Relaxed structures from a DFT study of S on O's site in PbZrO3 (Pbam)

They can include metastable forms and reference structures, such as a clean host or a free molecule. Learned potentials proposed many of the starting structures, and made any amorphous part.

A periodic cell (O47Pb16SZr16, charge +3, atomic moments summing to 0.8 μB), relaxed in r2SCAN with forces of up to 0.14 eV/Å left:
80
Lattice="-5.9157 0 8.2202 5.9157 0 8.2202 0 11.8259 0" pbc="T T T"
O -0.259 9.085 1.812
O 0.118 2.758 1.874
S 1.285 6.649 2.306
O -0.049 11.796 2.488
Pb -1.175 10.377 4.023
Pb 1.178 1.335 4.096
O -1.419 1.828 4.114
O 1.72 4.087 4.084
Pb -1.814 4.383 4.123
O -1.185 7.508 4.062
O 1.271 9.944 4.121
Pb 1.319 7.591 4.787
O -0.076 11.756 5.768
O 2.869 0.081 5.925
O 2.998 5.908 5.902
O -2.854 5.804 6.032
O -3.077 0.081 6.056
Zr -1.555 1.453 6.148
Zr 1.421 4.387 6.147
O 0.093 5.948 6.089
Zr -1.589 7.384 6.124
Zr 4.36 1.455 6.19
Zr 4.367 7.379 6.196
Zr 1.517 10.437 6.233
O 3.195 3.149 6.303
O -3.036 8.817 6.334
O 2.905 8.847 6.275
O 0.13 2.837 6.397
O -2.795 3.078 6.381
O 0.003 8.826 6.416
Pb -4.639 7.386 7.799
Pb -1.713 4.463 8.029
Pb -4.688 1.34 8.137
O -1.187 1.117 8.221
O 4.727 1.119 8.215
Pb 1.196 1.588 8.249
O 1.714 4.643 8.212
O -4.268 4.664 8.246
O -1.416 7.063 8.216
Pb -1.287 10.299 8.201
Pb 4.705 10.291 8.188
O -4.744 10.717 8.206
O 1.189 10.762 8.223
Pb 4.102 4.452 8.34
O 4.619 7.07 8.265
Pb 1.11 7.302 8.306
O -0.066 8.907 9.857
O 3.078 3.014 10.034
O -2.669 3.122 10.027
O -2.878 8.99 10.035
O 0.204 2.78 10.121
O 2.705 8.726 10.098
Zr -4.374 4.079 10.234
Zr -1.544 1.402 10.262
Zr 4.331 1.43 10.288
Zr 1.426 4.406 10.275
Zr -1.488 7.524 10.251
Zr 4.222 7.537 10.259
Zr -4.411 10.305 10.269
Zr 1.468 10.395 10.286
O -3.128 0.122 10.424
O 3.217 5.733 10.405
O 0.156 6.05 10.372
O -3.117 6.017 10.475
O 2.93 11.775 10.466
O -0.128 11.72 10.64
Pb 1.131 1.549 12.35
O -1.375 1.824 12.321
O 1.711 4.174 12.331
Pb 1.177 7.337 12.293
O -1.2 7.679 12.322
O 1.188 9.908 12.316
Pb -1.283 10.401 12.391
Pb -1.789 4.26 12.506
O -0.091 11.759 14.025
O 0.158 6.027 14.252
Zr 1.516 10.367 14.312
Zr 1.419 4.376 14.42
O 0.186 2.766 14.458
O -0.06 8.912 14.708

A periodic cell (O47Pb16SZr16, charge +3, atomic moments summing to 0.8 μB), relaxed in r2SCAN:
80
Lattice="-5.9157 0 8.2202 5.9157 0 8.2202 0 11.8259 0" pbc="T T T"
O -0.201 8.977 1.774
O 0.23 2.803 1.91
O -0.059 11.788 2.437
S -0.086 6.182 3.561
Pb 1.157 1.498 4.017
O -1.143 7.361 4.023
Pb -1.145 10.417 4.009
O -1.357 1.787 4.117
O 1.704 4.046 4.073
Pb -1.982 4.184 4.116
Pb 2.068 7.682 4.103
O 1.297 10.027 4.096
O -2.981 5.92 5.763
O 2.892 6.038 5.835
O -0.11 11.731 5.779
O -3.089 0.092 5.988
O 2.87 0.085 6.025
Zr 4.359 1.467 6.123
Zr 1.46 4.461 6.092
Zr -4.382 10.315 6.101
Zr -1.553 1.401 6.168
Zr 1.519 10.399 6.169
O 3.222 3.208 6.312
Zr -1.528 7.359 6.252
O -3.045 8.781 6.305
O 2.853 8.799 6.346
O 0.134 2.888 6.437
O -2.774 3.118 6.406
O -0.007 5.9 6.452
O -0.076 8.847 6.49
Pb 1.487 7.349 7.877
Pb -1.393 4.299 8.024
Pb -4.687 1.465 8.142
Pb 4.721 10.367 8.138
O -1.161 1.103 8.193
O 4.714 1.219 8.199
Pb 1.225 1.535 8.192
Pb 4.194 4.331 8.232
O 1.832 4.692 8.194
O -4.453 4.888 8.246
O 4.345 6.943 8.195
O -1.841 7.075 8.229
Pb -1.217 10.266 8.18
O -4.741 10.721 8.189
O 1.161 10.74 8.203
Pb -4.229 7.416 8.361
O 0.137 2.877 9.919
O -2.731 3.066 9.872
O -0.197 9 9.957
O 3.144 3.098 10.125
Zr 4.226 7.535 10.084
O -3.115 8.79 10.116
O 2.751 8.793 10.106
Zr 4.372 1.456 10.247
Zr -4.216 4.268 10.199
Zr 1.436 4.429 10.219
Zr -1.405 7.367 10.232
Zr -4.392 10.388 10.228
Zr -1.497 1.427 10.254
Zr 1.483 10.402 10.26
O -3.041 0.086 10.396
O 0.066 5.967 10.429
O 2.963 11.812 10.421
O -0.029 0.01 10.639
O 2.974 5.93 10.629
O -3.072 6.012 10.56
O -1.355 1.889 12.293
O 1.558 4.104 12.312
Pb 1.494 7.17 12.268
O -1.478 7.736 12.307
O 1.224 9.993 12.306
Pb -1.163 10.368 12.311
Pb 1.165 1.484 12.424
Pb -1.674 4.416 12.472
O -0.076 11.805 14.022
O -0.012 5.893 14.056
Zr -1.377 7.39 14.408
O 0.214 2.792 14.527
Zr 1.424 4.448 14.45
O -0.134 8.984 14.648

A periodic cell (O47Pb16SZr16, charge +4), relaxed in r2SCAN with forces of up to 0.18 eV/Å left:
80
Lattice="-5.9157 0 8.2202 5.9157 0 8.2202 0 11.8259 0" pbc="T T T"
O -0.239 9.048 1.739
O 0.13 2.754 1.879
O -0.049 11.762 2.502
S 1.365 6.69 2.571
Pb -1.199 10.371 4.04
Pb 1.183 1.357 4.065
O -1.426 1.821 4.12
O 1.736 4.004 4.08
Pb -1.801 4.407 4.112
O -1.125 7.513 4.064
O 1.242 9.798 4.109
Pb 1.265 7.627 4.91
O 2.896 6.016 5.708
O -0.063 11.742 5.749
O 2.895 0.062 5.904
O -2.799 5.739 6.003
O 0.163 6.02 6.043
O -3.049 0.042 6.055
Zr -1.563 1.455 6.147
Zr 1.444 4.379 6.136
O 2.799 8.763 6.15
Zr 4.367 1.472 6.185
Zr -1.633 7.377 6.153
Zr 4.391 7.365 6.155
Zr 1.506 10.473 6.235
O 3.222 3.201 6.303
O -3.1 8.766 6.329
O 0.098 2.886 6.411
O 0.008 8.8 6.382
O -2.846 3.026 6.465
Pb -4.721 7.426 7.921
Pb -1.691 4.42 8.044
Pb -4.681 1.349 8.119
O -1.177 1.099 8.22
O 4.717 1.125 8.211
O 1.741 4.67 8.198
O -1.416 7.05 8.2
O 4.567 7.051 8.238
Pb -1.297 10.322 8.229
Pb 4.688 10.317 8.194
O -4.755 10.709 8.203
O 1.214 10.74 8.213
Pb 1.19 1.602 8.272
O -4.318 4.766 8.275
Pb 1.148 7.294 8.345
Pb 4.132 4.414 8.371
O -0.057 8.915 9.839
O 3.07 2.996 10.026
O -2.695 3.113 9.978
O -2.862 9.002 9.984
O 0.189 2.804 10.1
O 2.711 8.71 10.136
Zr -4.377 4.097 10.236
Zr -1.474 7.533 10.236
Zr -1.55 1.396 10.263
Zr 4.337 1.419 10.292
Zr 1.438 4.409 10.279
Zr 4.242 7.532 10.259
Zr -4.417 10.29 10.258
Zr 1.471 10.393 10.292
O -3.131 0.109 10.436
O 3.249 5.716 10.422
O 0.184 6.065 10.35
O 2.944 11.761 10.461
O -3.085 6.015 10.556
O -0.123 11.725 10.62
O -1.38 1.838 12.312
O 1.711 4.171 12.338
Pb 1.205 7.36 12.294
O -1.165 7.7 12.296
O 1.18 9.907 12.318
Pb 1.136 1.566 12.361
Pb -1.279 10.403 12.394
Pb -1.775 4.27 12.467
O -0.075 11.791 14.023
O 0.143 6.035 14.249
Zr 1.502 10.367 14.317
Zr 1.423 4.395 14.437
O 0.185 2.784 14.464
O -0.133 8.941 14.697

A periodic cell (O95Pb32SZr32), relaxed in r2SCAN:
160
Lattice="0 11.8259 -8.2202 0 -11.8259 -8.2202 -11.8314 0 -8.2202" pbc="T T T"
O -8.878 -0.007 -22.474
O -10.511 -1.837 -20.547
Pb -10.651 1.386 -20.528
O -10.045 3.932 -20.537
O -5.915 0.001 -18.865
O -11.83 5.915 -18.727
O -8.881 -0.011 -18.642
Zr -10.395 -7.384 -18.487
Zr -10.295 -1.498 -18.485
Zr -7.462 1.457 -18.504
Zr -10.394 4.441 -18.525
O -11.632 -9 -18.256
O -9.059 -3.104 -18.278
O -6.11 -2.811 -18.278
O -11.631 2.819 -18.259
O -5.721 2.814 -18.278
O -8.678 3.076 -18.194
Pb -10.596 -10.392 -16.524
O -10.063 4.782 -16.459
O -9.949 -7.073 -16.447
O -7.707 -4.771 -16.434
Pb -10.132 -4.482 -16.41
Pb -7.122 -1.523 -16.443
O -10.66 -1.15 -16.437
O -4.751 -1.125 -16.443
O -7.077 1.127 -16.443
O -1.17 1.153 -16.437
Pb -10.605 1.543 -16.441
Pb -4.707 1.526 -16.444
Pb -7.661 4.393 -16.438
O -7.706 7.061 -16.44
Pb -10.101 7.437 -16.442
O -8.505 -8.786 -14.79
O -11.497 -9.138 -14.605
O -9.148 -3.177 -14.555
O -3.146 -3.089 -14.635
O -6.124 -2.801 -14.628
O -11.634 2.831 -14.644
O -5.702 2.801 -14.628
O -8.679 3.093 -14.634
O -2.678 3.182 -14.554
O -9.103 8.701 -14.615
Zr -10.111 -7.652 -14.39
Zr -4.479 -7.391 -14.392
Zr -7.324 -4.475 -14.382
Zr -10.326 -1.472 -14.389
Zr -4.371 -1.454 -14.391
Zr -7.457 1.456 -14.392
Zr -1.503 1.475 -14.389
Zr -10.405 4.452 -14.39
Zr -4.504 4.477 -14.382
Zr -7.35 7.393 -14.392
Zr -10.306 10.347 -14.383
O -8.86 -0.035 -14.252
O -2.968 0.037 -14.251
O -5.864 -5.893 -14.247
O -11.83 5.913 -14.246
O -5.967 5.892 -14.247
O -2.945 -5.912 -14.011
O -0.034 -0.052 -14.004
O -5.915 0 -14.018
O -11.795 0.053 -14.004
O -8.885 5.916 -14.01
O -8.747 -6.008 -13.942
O -3.085 6.013 -13.943
Pb -10.033 -4.451 -12.397
Pb -4.119 -4.435 -12.354
Pb -7.068 -1.485 -12.376
Pb -4.761 1.487 -12.376
Pb -7.709 4.438 -12.354
Pb -1.796 4.451 -12.396
Pb -4.748 -10.306 -12.277
O -7.262 -9.989 -12.333
O -4.282 -7.744 -12.329
Pb -1.793 -7.369 -12.337
O -7.464 -4.085 -12.329
O -1.616 -4.089 -12.331
O -10.537 -1.824 -12.332
O -4.59 -1.834 -12.345
Pb -1.167 -1.477 -12.327
Pb -10.662 1.48 -12.327
O -7.239 1.836 -12.346
O -1.291 1.827 -12.332
O -10.213 4.091 -12.331
O -4.365 4.087 -12.328
Pb -10.036 7.371 -12.337
O -7.547 7.746 -12.329
O -4.567 9.991 -12.333
Pb -7.081 10.309 -12.276
Pb -7.583 -7.334 -12.226
Pb -4.248 7.335 -12.223
O -8.835 -5.946 -10.657
O -2.967 -5.903 -10.658
O -5.915 0.001 -10.709
O -8.862 5.905 -10.659
O -2.995 5.949 -10.656
O -11.806 0.031 -10.622
O -0.023 -0.028 -10.622
O -5.902 -5.903 -10.395
O 0.001 -5.912 -10.354
O -8.871 -0.013 -10.419
O -2.959 0.015 -10.419
O -5.928 5.905 -10.396
Zr -1.535 -10.326 -10.265
Zr -4.469 -7.384 -10.268
Zr -7.347 -4.432 -10.283
Zr -1.434 -4.44 -10.267
Zr -10.298 -1.485 -10.294
Zr -4.392 -1.44 -10.288
Zr -7.437 1.442 -10.289
Zr -1.532 1.487 -10.294
Zr -4.483 4.434 -10.283
Zr -7.361 7.386 -10.268
Zr -1.435 7.387 -10.305
Zr -4.368 10.372 -10.283
O -2.772 -8.721 -10.058
O -3.171 -3.085 -10.067
O -8.659 3.086 -10.067
O -9.049 -3.091 -10.024
O -6.095 -2.818 -10.017
O -0.198 -2.824 -10.035
O -5.736 2.821 -10.018
O -2.78 3.092 -10.024
O -3.153 8.751 -9.974
O -0.201 9.011 -10.04
Pb -4.287 -4.399 -8.361
Pb -7.543 4.401 -8.361
Pb -7.17 -1.533 -8.252
Pb -1.233 -1.432 -8.302
Pb -4.659 1.535 -8.253
Pb -1.696 -7.341 -8.191
O -4.121 -7.054 -8.214
O -1.88 -4.751 -8.227
O -10.656 -1.154 -8.225
O -4.784 -1.076 -8.238
O -7.045 1.08 -8.238
O -1.174 1.156 -8.225
Pb -1.727 4.391 -8.223
O -4.123 4.766 -8.22
O -1.765 7.047 -8.239
Pb -4.168 7.435 -8.217
Pb -1.223 10.285 -8.22
O -3.319 -3.033 -6.575
O -6.166 -2.772 -6.396
O -0.33 -2.688 -6.385
O -5.659 2.772 -6.395
O -2.723 3.129 -6.394
O -0.192 8.995 -6.424
Zr -1.718 -4.171 -6.169
Zr -4.441 -1.392 -6.167
Zr -7.387 1.394 -6.168
Zr -1.522 1.481 -6.163
Zr -1.423 7.376 -6.17
S -0.001 -5.911 -5.956
O -2.951 0.01 -6.034
O -5.915 0 -5.735
O -1.785 -3.929 -4.097
Pb -1.178 -1.382 -4.085
O -1.317 1.839 -4.107
O -2.948 0.012 -2.203

A periodic cell (O95Pb32SZr32, charge +2), relaxed in r2SCAN:
160
Lattice="0 11.8259 -8.2202 0 -11.8259 -8.2202 -11.8314 0 -8.2202" pbc="T T T"
O -8.907 0.044 -22.46
O -10.013 3.977 -20.562
O -10.476 -1.843 -20.524
Pb -10.667 1.337 -20.44
O -5.959 -0.055 -18.829
O -8.927 0.035 -18.624
Zr -10.42 -7.39 -18.475
Zr -10.299 -1.506 -18.478
Zr -7.431 1.425 -18.476
Zr -10.416 4.426 -18.519
O -11.592 2.747 -18.335
O -5.72 2.814 -18.255
O -8.601 3.132 -18.29
O -9.009 -3.053 -18.17
O -6.1 -2.866 -18.236
Pb -7.133 -1.48 -16.474
O -10.101 4.663 -16.455
O -9.976 -7.275 -16.436
O -7.786 -4.901 -16.388
Pb -10.134 -4.399 -16.431
O -10.685 -1.095 -16.434
O -4.745 -1.136 -16.432
O -1.153 1.092 -16.444
O -7.087 1.152 -16.427
Pb -10.612 1.515 -16.418
Pb -4.665 1.552 -16.417
Pb -7.671 4.396 -16.438
O -7.666 7.103 -16.433
Pb -10.06 7.433 -16.369
O -3.099 -3.053 -14.677
O -9.013 -3.034 -14.721
O -6.037 -2.908 -14.659
O -11.552 -9.228 -14.606
O -8.351 -8.625 -14.576
O -11.614 2.774 -14.557
O -5.662 2.802 -14.596
O -8.66 3.114 -14.584
O -2.74 3.063 -14.641
O -9.069 8.726 -14.596
Zr -10.171 -7.849 -14.43
Zr -4.574 -7.347 -14.374
Zr -7.332 -4.333 -14.396
Zr -10.313 -1.458 -14.378
Zr -4.364 -1.457 -14.378
Zr -1.526 1.43 -14.382
Zr -7.455 1.47 -14.384
Zr -10.42 4.434 -14.39
Zr -4.443 4.464 -14.367
Zr -7.311 7.366 -14.368
Zr -10.301 10.353 -14.355
O -6.156 -6.05 -14.319
O -5.842 5.956 -14.263
O -9.963 -5.672 -14.178
O -8.904 0.034 -14.236
O -2.993 0.016 -14.243
S -11.651 -5.89 -14.056
O -8.918 5.95 -14.077
O -3.042 -5.889 -14.041
O -5.961 -0.053 -14.009
O -0.069 -0.12 -13.974
O -2.772 5.84 -14.041
Pb -4.728 -10.275 -12.353
Pb -1.818 -7.395 -12.434
O -7.664 -4.262 -12.376
Pb -10.684 1.524 -12.359
Pb -4.743 1.512 -12.386
Pb -10.029 7.348 -12.386
O -7.219 -9.967 -12.307
O -4.333 -7.736 -12.322
Pb -4.096 -4.414 -12.26
O -1.654 -4.113 -12.332
O -10.494 -1.816 -12.326
O -4.582 -1.838 -12.341
Pb -1.19 -1.477 -12.294
Pb -7.08 -1.38 -12.306
O -7.213 1.828 -12.34
O -1.346 1.783 -12.329
O -10.199 4.105 -12.331
O -4.287 4.091 -12.324
Pb -7.753 4.357 -12.299
O -7.551 7.713 -12.302
O -4.595 9.946 -12.316
Pb -7.097 10.286 -12.288
Pb -1.795 4.396 -12.24
Pb -4.194 7.423 -12.19
Pb -7.613 -7.555 -12.096
Pb -10.129 -4.313 -12.009
O -5.942 -0.031 -10.712
O -2.994 -5.894 -10.634
O -0.055 -0.061 -10.631
O -11.81 0.009 -10.599
O -8.917 5.929 -10.614
O -2.985 5.918 -10.637
O -8.913 -5.914 -10.523
O -0.037 5.875 -10.508
O -8.851 -0.007 -10.405
O -2.97 0.001 -10.387
Zr -1.555 -10.338 -10.262
Zr -4.462 -7.398 -10.258
O -5.922 -5.931 -10.35
O -0.027 -5.943 -10.347
Zr -7.344 -4.479 -10.288
Zr -1.422 -4.463 -10.263
Zr -4.394 -1.454 -10.286
Zr -10.295 -1.44 -10.272
Zr -7.421 1.467 -10.271
Zr -1.546 1.474 -10.282
Zr -4.49 4.437 -10.27
O -5.958 5.872 -10.335
Zr -1.45 7.376 -10.283
Zr -4.386 10.374 -10.261
O -8.627 3.113 -10.181
Zr -7.377 7.366 -10.245
O -9.078 -3.105 -10.062
O -3.188 -3.107 -10.105
O -6.12 -2.844 -10.06
O -11.636 2.783 -10.086
O -5.697 2.786 -10.05
O -0.189 8.988 -10.085
O -2.786 -8.739 -9.988
O -0.182 -2.839 -10.02
O -2.752 3.111 -10.049
O -3.189 8.706 -9.997
Pb -4.288 -4.435 -8.374
Pb -10.627 1.379 -8.391
Pb -7.516 4.452 -8.37
Pb -7.169 -1.573 -8.253
Pb -1.209 -1.445 -8.282
Pb -1.74 -7.356 -8.162
O -4.116 -7.025 -8.206
O -1.862 -4.725 -8.23
O -10.643 -1.16 -8.213
O -4.8 -1.109 -8.229
O -7.057 1.134 -8.216
O -1.173 1.176 -8.215
Pb -4.635 1.533 -8.229
Pb -1.767 4.399 -8.161
O -4.156 4.695 -8.203
O -1.774 7.03 -8.236
Pb -4.176 7.457 -8.2
Pb -1.22 10.263 -8.2
O -3.315 -3.07 -6.483
O -6.179 -2.769 -6.377
O -0.226 -2.787 -6.415
O -0.141 8.93 -6.431
O -5.576 2.688 -6.333
O -2.71 3.155 -6.317
Zr -1.69 -4.177 -6.188
Zr -4.464 -1.413 -6.16
Zr -7.383 1.392 -6.166
Zr -1.545 1.462 -6.151
Zr -1.438 7.379 -6.165
O -3.016 0.033 -6.037
O -0.073 5.844 -6.01
O -0.026 -0.004 -5.788
O -5.951 -0.026 -5.703
O -1.803 -3.959 -4.097
O -1.356 1.804 -4.094
Pb -1.183 -1.39 -4.039
O -2.935 -0.032 -2.206

A periodic cell (O95Pb32SZr32, charge +4), relaxed in r2SCAN:
160
Lattice="0 11.8259 -8.2202 0 -11.8259 -8.2202 -11.8314 0 -8.2202" pbc="T T T"
O -8.904 0.063 -22.484
O -10.512 -1.774 -20.56
O -10.112 3.995 -20.574
Pb -10.647 1.372 -20.445
O -6.024 -0.055 -18.866
O -11.778 -5.859 -18.737
O -8.997 0.16 -18.678
O -11.726 5.983 -18.628
Zr -10.413 -7.4 -18.466
Zr -10.294 -1.45 -18.517
Zr -7.431 1.473 -18.493
Zr -10.389 4.4 -18.499
O -5.657 2.773 -18.367
O -8.535 3.279 -18.358
O -11.646 -9.009 -18.263
O -8.931 -2.97 -18.286
O -11.591 2.784 -18.338
O -6.016 -2.886 -18.146
Pb -10.055 -4.37 -16.651
Pb -10.655 -10.369 -16.497
Pb -7.532 -7.349 -16.527
O -7.701 -4.854 -16.47
Pb -7.129 -1.527 -16.474
O -10.662 -1.081 -16.454
O -4.674 -1.076 -16.473
O -1.164 1.064 -16.477
O -10.014 4.731 -16.452
O -7.677 7.012 -16.475
O -10.103 -7.034 -16.403
Pb -4.275 -4.35 -16.381
O -7.147 1.284 -16.446
Pb -10.619 1.45 -16.429
Pb -4.641 1.543 -16.406
Pb -7.594 4.404 -16.398
Pb -10.136 7.395 -16.251
O -8.9 -2.937 -14.818
O -5.99 -2.892 -14.815
O -2.829 3.007 -14.773
O -11.704 -8.997 -14.68
O -8.577 -8.689 -14.676
O -3.108 -3.049 -14.653
O -11.618 2.796 -14.554
O -5.7 2.834 -14.55
O -8.996 8.777 -14.62
O -8.648 3.161 -14.522
Zr -10.254 -7.699 -14.403
Zr -4.527 -7.348 -14.401
O -6.028 -5.956 -14.382
Zr -7.312 -4.329 -14.38
Zr -10.307 -1.527 -14.407
Zr -4.392 -1.444 -14.401
Zr -7.48 1.455 -14.393
Zr -1.548 1.451 -14.374
Zr -10.403 4.423 -14.403
Zr -4.439 4.448 -14.4
Zr -7.352 7.398 -14.426
Zr -10.28 10.376 -14.363
O -2.979 0.001 -14.305
O -8.988 0.078 -14.196
O -11.766 5.974 -14.227
O -5.773 6.019 -14.244
O -2.967 -5.903 -14.065
O -9.113 -5.735 -14.102
O -5.993 -0.051 -14.067
O -0.052 -0.057 -14.1
O -2.687 5.765 -14.145
O -8.882 5.981 -14.018
S -10.601 -5.14 -13.796
Pb -1.8 -7.367 -12.368
O -7.344 -4.055 -12.378
O -4.624 -1.84 -12.35
Pb -10.653 1.518 -12.442
Pb -4.768 1.561 -12.377
O -1.385 1.809 -12.351
O -4.174 4.083 -12.353
Pb -7.741 4.382 -12.361
Pb -4.649 7.437 -12.351
O -7.131 7.752 -12.352
Pb -4.724 -10.23 -12.275
O -7.256 -9.936 -12.347
O -4.278 -7.727 -12.348
Pb -4.086 -4.371 -12.301
O -1.63 -4.076 -12.346
O -10.513 -2.027 -12.334
Pb -1.165 -1.488 -12.316
Pb -7.108 -1.389 -12.317
O -7.233 1.831 -12.335
O -10.195 4.172 -12.329
Pb -1.759 4.535 -12.312
Pb -10.251 7.202 -12.339
O -4.736 9.915 -12.344
Pb -7.139 10.375 -12.316
Pb -7.639 -7.471 -12.164
Pb -10.504 -4.22 -11.475
O -8.987 -5.778 -10.76
O -2.874 5.848 -10.663
O -8.916 6.018 -10.654
O -2.952 -5.899 -10.622
O -5.981 -0.051 -10.646
O -0.039 -0.012 -10.648
O -8.905 0.068 -10.46
O -5.985 -5.983 -10.393
O -2.983 0.028 -10.424
O -5.857 5.941 -10.437
Zr -1.555 -10.339 -10.302
Zr -4.464 -7.374 -10.275
Zr -7.335 -4.448 -10.346
Zr -1.424 -4.444 -10.252
Zr -4.387 -1.431 -10.298
Zr -10.317 -1.336 -10.261
Zr -7.434 1.505 -10.273
Zr -1.553 1.485 -10.3
Zr -4.453 4.446 -10.293
Zr -7.336 7.391 -10.291
Zr -1.6 7.4 -10.285
Zr -4.398 10.397 -10.29
O -9.083 -3.092 -10.142
O -3.158 -3.092 -10.072
O -0.145 -2.812 -10.084
O -5.69 2.814 -10.105
O -8.65 3.172 -10.086
O -3.1 8.785 -10.138
O -0.01 8.816 -10.113
O -2.768 -8.724 -9.999
O -2.76 3.097 -9.993
O -6.051 -2.899 -9.945
Pb -4.381 -4.356 -8.342
Pb -7.118 -1.526 -8.255
Pb -1.223 -1.47 -8.305
O -10.644 -1.134 -8.251
Pb -1.767 -7.412 -8.188
O -4.173 -7.017 -8.235
O -1.611 -4.711 -8.202
O -4.725 -1.09 -8.229
O -7.066 1.176 -8.239
O -1.145 1.157 -8.218
Pb -4.649 1.555 -8.247
Pb -1.774 4.412 -8.201
O -4.151 4.776 -8.241
O -1.753 7.064 -8.247
Pb -1.23 10.35 -8.102
O -6.068 -2.849 -6.563
O -0.303 -2.668 -6.446
O -5.672 2.786 -6.396
O -2.766 3.107 -6.423
O -0.127 8.97 -6.441
O -3.265 -3.127 -6.317
Zr -1.662 -4.244 -6.187
Zr -4.452 -1.404 -6.169
Zr -7.392 1.436 -6.179
Zr -1.558 1.479 -6.163
Zr -1.446 7.394 -6.192
O -2.951 -0.028 -6.007
O -5.976 -0.048 -5.785
O -0.001 0.009 -5.705
O -1.153 -4.291 -4.178
Pb -1.182 -1.411 -4.202
O -1.383 1.864 -4.117
O -0.036 -0.056 -2.49
O -3.037 0.078 -2.276

A periodic cell (O95Pb32SZr32, charge -2), relaxed in r2SCAN:
160
Lattice="0 11.8259 -8.2202 0 -11.8259 -8.2202 -11.8314 0 -8.2202" pbc="T T T"
O -8.866 -0.021 -22.452
O -10.523 -1.835 -20.539
Pb -10.654 1.403 -20.507
O -10.09 3.963 -20.536
O -5.947 0.009 -18.792
O -8.913 0.016 -18.645
O -11.794 5.883 -18.62
Zr -10.386 -7.39 -18.481
Zr -10.294 -1.507 -18.462
Zr -7.468 1.457 -18.483
Zr -10.378 4.423 -18.504
Zr -4.387 -1.434 -18.445
O -9.012 -3.079 -18.299
O -11.608 2.787 -18.257
O -5.716 2.796 -18.283
O -6.118 -2.8 -18.182
O -8.659 3.092 -18.215
Pb -10.598 -10.386 -16.502
O -9.945 -7.079 -16.456
O -7.72 -4.749 -16.437
Pb -10.126 -4.486 -16.439
Pb -7.151 -1.557 -16.419
O -10.576 -1.176 -16.423
O -4.737 -1.123 -16.414
O -7.099 1.165 -16.418
O -1.19 1.175 -16.424
Pb -10.632 1.522 -16.417
Pb -4.724 1.559 -16.412
Pb -7.649 4.409 -16.417
O -10.037 4.75 -16.438
O -7.706 7.03 -16.433
Pb -10.117 7.433 -16.442
O -8.587 -8.857 -14.753
O -11.534 -9.115 -14.595
O -3.168 -3.106 -14.593
O -6.157 -2.796 -14.622
O -11.641 2.826 -14.623
O -5.694 2.778 -14.577
O -8.677 3.091 -14.604
O -9.064 8.723 -14.624
O -9.2 -3.213 -14.513
O -2.697 3.162 -14.502
Zr -10.13 -7.634 -14.396
Zr -4.472 -7.402 -14.381
Zr -7.354 -4.487 -14.366
Zr -10.369 -1.484 -14.385
Zr -4.374 -1.459 -14.372
Zr -7.477 1.44 -14.37
Zr -1.513 1.485 -14.376
Zr -10.407 4.442 -14.376
Zr -4.511 4.486 -14.373
Zr -7.352 7.368 -14.399
Zr -10.288 10.35 -14.367
O -5.841 -5.869 -14.288
O -6.022 5.829 -14.275
O -11.825 5.907 -14.273
O -8.875 -0.053 -14.193
O -2.975 0.031 -14.215
O -8.735 -6.039 -13.959
O -2.947 -5.923 -14.007
O -0.036 -0.053 -13.987
O -5.933 -0.011 -14.006
O -11.793 0.053 -13.998
O -8.895 5.919 -13.998
O -3.054 5.975 -14.026
Pb -10.233 -4.444 -12.43
Pb -4.128 -4.438 -12.371
Pb -7.088 -1.491 -12.401
Pb -4.764 1.522 -12.372
Pb -1.79 4.502 -12.427
Pb -4.752 -10.363 -12.272
O -7.235 -10.049 -12.327
O -4.302 -7.765 -12.336
Pb -1.802 -7.419 -12.263
O -7.407 -4.103 -12.325
O -1.598 -4.108 -12.328
O -10.585 -1.874 -12.304
O -4.627 -1.845 -12.34
Pb -1.148 -1.469 -12.323
Pb -10.686 1.457 -12.29
O -7.239 1.845 -12.333
O -1.288 1.838 -12.315
O -10.207 4.084 -12.324
O -4.348 4.084 -12.32
Pb -7.713 4.414 -12.33
Pb -10.016 7.376 -12.316
Pb -4.268 7.672 -12.316
O -7.573 7.76 -12.334
O -4.749 10.112 -12.269
Pb -7.11 10.392 -12.269
Pb -7.613 -7.321 -12.207
O -3.003 -5.898 -10.662
O -5.952 -0.031 -10.713
O -8.905 5.952 -10.658
O -8.832 -5.957 -10.643
O -11.816 0.016 -10.579
O -0.031 -0.041 -10.622
O -2.942 5.927 -10.621
O -0.043 -5.975 -10.356
O -5.93 -5.935 -10.408
O -8.889 0.005 -10.398
O -2.984 0.034 -10.414
Zr -4.482 -7.396 -10.267
Zr -1.429 -4.459 -10.263
Zr -7.374 -4.433 -10.298
Zr -10.309 -1.488 -10.275
Zr -4.408 -1.432 -10.291
Zr -7.427 1.444 -10.277
Zr -1.534 1.489 -10.284
Zr -4.466 4.461 -10.3
Zr -7.305 7.381 -10.296
Zr -1.405 7.359 -10.314
Zr -1.537 -10.345 -10.248
O -6.089 5.713 -10.198
O -3.101 8.784 -10.183
O -2.738 -8.698 -10.147
O -3.158 -3.074 -10.127
O -11.607 2.803 -10.054
O -8.615 3.124 -10.091
O -9.029 -3.077 -9.999
O -6.062 -2.857 -9.969
O -0.164 -2.872 -10.003
O -5.677 2.776 -10.029
O -2.776 3.089 -9.998
O -0.124 8.958 -9.879
Pb -4.282 -4.376 -8.467
Pb -7.498 4.44 -8.363
O -1.896 -4.837 -8.263
Pb -1.307 -1.479 -8.29
O -4.803 -1.035 -8.253
Pb -1.692 -7.28 -8.152
O -4.151 -7.165 -8.215
Pb -7.108 -1.519 -8.214
O -10.645 -1.115 -8.195
O -7.057 1.083 -8.244
O -1.188 1.202 -8.21
Pb -4.643 1.491 -8.233
Pb -1.728 4.38 -8.219
O -4.1 4.799 -8.212
O -1.797 7.086 -8.211
Pb -4.143 7.374 -8.221
Pb -1.187 10.246 -8.197
O -3.097 -2.803 -7.154
O -6.009 -2.907 -6.4
O -0.392 -2.639 -6.385
O -5.689 2.787 -6.4
O -2.747 3.1 -6.39
O -0.179 8.984 -6.428
Zr -7.368 1.391 -6.167
S -0.011 -5.84 -6.081
Zr -1.881 -4.112 -6.119
Zr -4.361 -1.522 -6.142
Zr -1.529 1.46 -6.144
Zr -1.419 7.353 -6.146
O -2.933 -0.035 -5.999
O -5.9 -0.06 -5.829
O -1.24 -4.032 -4.064
Pb -1.239 -1.515 -4.108
O -1.306 1.834 -4.099
O -3.003 0.058 -2.196
